Computed values

formula	symmetry	case	observed	theory	remark	result
C4 Cr2 Nb1 Ta1	R-3m	R-3m-type order, 40% pairs of dissimilar atoms	-	r²SCAN	-	unit-cell parameter a 3.116 Å; c 29.08 Å; calculated density 8.675 g/cc; ⟨dNN⟩ 2.150 Å
Cu1 Ga1 Te2	Pm	(001) biaxial strain, ε = -1.6%	unstrained Cu1 Ga1 Te2 (chalcopyrite, I-42d): density 5.99 g/cm³	r2SCAN+D3(BJ)	-	unit-cell parameter a 4.082 Å; lattice parameter b 4.054 Å; c 6.186 Å; calculated density 6.304 g/cc; ⟨dNN⟩ 2.623 Å; shortest Ga nearest-neighbour distance 2.617 Å
S8 Ta1 V2 W1	Pmm2	spin-unpolarized	-	r2SCAN+D3(BJ)	-	unit-cell parameter a 3.206 Å; lattice parameter b 12.09 Å; c 5.567 Å; calculated density 5.565 g/cc; ⟨dNN⟩ 2.371 Å
TaNbPd6	P-6m2	+2% biaxial strain in the (11-20) plane	-	r²SCAN	-	unit-cell parameter a 5.571 Å; c 4.741 Å; calculated density 12.10 g/cc; ⟨dNN⟩ 2.709 Å; shortest Pd nearest-neighbour distance 2.701 Å; maximum distance from Pd to its first-shell neighbors 2.869 Å
Co5 Pd3	R3m	at p = 5 GPa	-	r²SCAN	-	unit-cell parameter a 2.606 Å; c 50.14 Å; calculated density 10.37 g/cc; ⟨dNN⟩ 2.515 Å; shortest Co nearest-neighbour distance 2.428 Å; maximum distance from Co to its first-shell neighbors 2.632 Å
GdOCl	P4/nmm	+3% uniaxial strain along [001]	unstrained GdOCl (P4/nmm): a = 3.95, c = 6.672 Å (powder X-ray diffraction)	PBEsol	-	unit-cell parameter a 3.872 Å; c 6.841 Å; calculated density 6.758 g/cc; ⟨dNN⟩ 2.525 Å; shortest Cl nearest-neighbour distance 3.053 Å; maximum distance from Cl to its first-shell neighbors 3.872 Å
Ni2SiO4	Fd-3m	-	a = 8.044 Å (spinel, single crystal, single-crystal X-ray diffraction), density 5.346 g/cm³ (spinel, from X-ray cell)	HSE06	-	unit-cell parameter a 8.048 Å; calculated density 5.337 g/cc; ⟨dNN⟩ 1.772 Å; shortest Si nearest-neighbour distance 1.655 Å; maximum distance from Si to its first-shell neighbors 1.655 Å
Br3 Cs1 Cu1	I4/mmm	ε_[001] = +2.4%, uniaxial	-	HSE06	-	unit-cell parameter a 7.582 Å; c 11.72 Å; calculated density 4.298 g/cc; ⟨dNN⟩ 2.632 Å; shortest Br nearest-neighbour distance 2.295 Å; maximum distance from Br to its first-shell neighbors 2.350 Å
Ag2 Nb1 V3 W2	Pmm2	at p = 3 GPa	-	r²SCAN	-	unit-cell parameter a 3.141 Å; lattice parameter b 6.344 Å; c 6.167 Å; calculated density 11.20 g/cc; ⟨dNN⟩ 2.646 Å; average V-site bond length (14 nearest neighbors) 2.883 Å
HfTi2Cr2N5	R3m	+2.4% biaxial strain in the (0001) plane	-	r²SCAN	-	unit-cell parameter a 3.116 Å; c 35.94 Å; calculated density 7.391 g/cc; ⟨dNN⟩ 2.143 Å; shortest Hf nearest-neighbour distance 2.210 Å; maximum distance from Hf to its first-shell neighbors 2.213 Å
ilmenite-type CaSnO3	-	(0001) biaxial strain, ε = -1.5%	unstrained CaSnO3 (R-3): a = 5.487, c = 15.287 Å (diffraction); unstrained CaSnO3 (perovskite type, Pnma): density 5.572 g/cm³ (X-ray cell volume)	HSE06	-	unit-cell parameter a 5.418 Å; c 15.56 Å; calculated density 5.209 g/cc; ⟨dNN⟩ 2.086 Å; shortest Ca nearest-neighbour distance 2.275 Å; maximum distance from Ca to its first-shell neighbors 2.461 Å
Fe1 H3 Na1	P63/mmc	parallel (FM) spin order	-	PBEsol	-	unit-cell parameter a 5.017 Å; c 4.535 Å; calculated density 2.750 g/cc; ⟨dNN⟩ 1.854 Å
Al3 As2 Ga1 P2	Amm2	(010) biaxial strain, ε = -1.6%	-	HSE06	-	unit-cell parameter a 3.882 Å; lattice parameter b 7.965 Å; c 10.97 Å; calculated density 3.549 g/cc; ⟨dNN⟩ 2.380 Å; shortest Ga nearest-neighbour distance 2.366 Å
As3 Ga2 In4 N3	P3m1	-	-	r²SCAN	-	unit-cell parameter a 3.794 Å; c 19.17 Å; calculated density 6.014 g/cc; ⟨dNN⟩ 2.262 Å; shortest As nearest-neighbour distance 2.375 Å; maximum distance from As to its first-shell neighbors 2.669 Å
FeCo3Si2	C2/m	C2/m order with 47% unlike pairs	-	PBEsol	-	unit-cell parameter a 6.621 Å; lattice parameter b 3.938 Å; c 4.857 Å; calculated density 7.583 g/cc; ⟨dNN⟩ 2.309 Å
Fe1 Ni2 Te4	C2/m	(100) biaxial strain, ε = +0.5%	-	PBEsol	-	unit-cell parameter a 12.22 Å; lattice parameter b 3.889 Å; c 6.625 Å; calculated density 8.417 g/cc; ⟨dNN⟩ 2.554 Å; shortest Ni nearest-neighbour distance 2.546 Å
N2 Ti1 W1	P3m1	ε_[1-100] = -0.8%, uniaxial	-	PBEsol	-	unit-cell parameter a 3.035 Å; c 11.66 Å; calculated density 9.216 g/cc; ⟨dNN⟩ 1.942 Å; shortest W nearest-neighbour distance 1.938 Å; maximum distance from W to its first-shell neighbors 2.087 Å
Zr3TiO8	Pmm2	-	-	r²SCAN	-	unit-cell parameter a 3.552 Å; lattice parameter b 7.106 Å; c 5.235 Å; calculated density 5.649 g/cc; ⟨dNN⟩ 2.001 Å
Ca4 Mg1 Te5	R-3m	at p = 6 GPa	-	HSE06	-	unit-cell parameter a 4.276 Å; c 52.59 Å; calculated density 4.921 g/cc; ⟨dNN⟩ 3.011 Å; shortest Te nearest-neighbour distance 2.914 Å; maximum distance from Te to its first-shell neighbors 3.071 Å
Al5 Fe6 Ga1	Cmmm	spins antiparallel between neighbouring (001) planes	-	PBEsol	-	unit-cell parameter a 4.013 Å; lattice parameter b 12.04 Å; c 5.724 Å; calculated density 6.481 g/cc; ⟨dNN⟩ 2.455 Å
MnV2Te4	Cm	-	-	PBEsol	doubtful	unit-cell parameter a 13.88 Å
Co3 U1	R-3m	(0001) biaxial strain, ε = +4.5%	unstrained Co3 U1 (PuNi3 type, R-3m): a = 4.849, c = 24.317 Å (X-ray diffraction)	PBEsol	-	unit-cell parameter a 4.924 Å; c 22.93 Å; calculated density 12.88 g/cc; ⟨dNN⟩ 2.478 Å; shortest U nearest-neighbour distance 2.785 Å; maximum distance from U to its first-shell neighbors 3.197 Å
Ag1 O2 Tl1	R-3m	-	a = 3.568, c = 18.818 Å (3-layer polytype, powder)	r²SCAN	-	unit-cell parameter a 3.431 Å; c 19.20 Å; calculated density 8.759 g/cc; ⟨dNN⟩ 2.122 Å; shortest Ag nearest-neighbour distance 2.069 Å; maximum distance from Ag to its first-shell neighbors 2.069 Å
Cd2 In1 Li1 Se4	I-42m	(001) biaxial strain, ε = -3%	-	HSE06	-	unit-cell parameter a 5.896 Å; c 12.44 Å; calculated density 5.086 g/cc; ⟨dNN⟩ 2.563 Å; shortest Li nearest-neighbour distance 2.524 Å; maximum distance from Li to its first-shell neighbors 2.524 Å
Cs1 O4 Os1 Rb1	I-4	-	-	PBEsol	-	unit-cell parameter a 6.631 Å; c 8.380 Å; calculated density 4.259 g/cc; ⟨dNN⟩ 2.104 Å
Au2 Sc1 Zn1	Fm-3m	-	-	PBEsol	-	unit-cell parameter a 6.477 Å; calculated density 12.33 g/cc; ⟨dNN⟩ 2.804 Å
beta-Lu2Si2O7	-	at p = 1.5 GPa	Lu2Si2O7 (C2/m): a = 6.762, b = 8.835, c = 4.711 Å (293 K, X-ray diffraction, on the paper's own axes); Lu2Si2O7 (thortveitite type, monoclinic, C2/m) at ambient pressure: density 6.23 g/cm³	HSE06	-	unit-cell parameter a 6.749 Å; lattice parameter b 8.834 Å; c 4.716 Å; calculated density 6.257 g/cc; ⟨dNN⟩ 1.728 Å; shortest Lu nearest-neighbour distance 2.198 Å
MnFe14Co	Cmmm	+0.5% uniaxial strain along [100]	-	PBEsol	-	unit-cell parameter a 5.603 Å; lattice parameter b 7.874 Å; c 7.867 Å; calculated density 8.571 g/cc; ⟨dNN⟩ 2.410 Å; shortest Mn nearest-neighbour distance 2.404 Å
Cu4P3Se4	P-1	-	-	r²SCAN	-	unit-cell parameter a 6.433 Å; lattice parameter b 7.072 Å; c 10.60 Å; calculated density 4.993 g/cc; ⟨dNN⟩ 2.243 Å
C4H12I4N2	P-1	-	a = 6.519, b = 7.495, c = 8.131 Å (single crystal, 295 K, single-crystal X-ray diffraction, on the paper's own axes)	r²SCAN	-	unit-cell parameter a 6.545 Å; lattice parameter b 7.545 Å; c 8.280 Å; calculated density 2.970 g/cc; ⟨dNN⟩ 1.368 Å; shortest H nearest-neighbour distance 1.032 Å
La2CoSiGe	Cm	-	-	r²SCAN	-	unit-cell parameter a 11.17 Å; lattice parameter b 4.181 Å; c 10.98 Å; calculated density 6.386 g/cc; ⟨dNN⟩ 2.629 Å; angle β between the conventional lattice vectors a and c 117.4 degrees
orthorhombic MoO3	-	(100) biaxial strain, ε = -0.8%	MoO3 (orthorhombic layered alpha, Pnma): a = 3.958, b = 13.864, c = 3.698 Å (powder XRD, on the paper's own axes); unstrained MoO3 (Pnma): density 4.69 g/cm³ (298 K)	r2SCAN+rVV10	-	unit-cell parameter a 13.84 Å; lattice parameter b 3.658 Å; c 3.872 Å; calculated density 4.879 g/cc; ⟨dNN⟩ 1.758 Å; shortest O nearest-neighbour distance 1.674 Å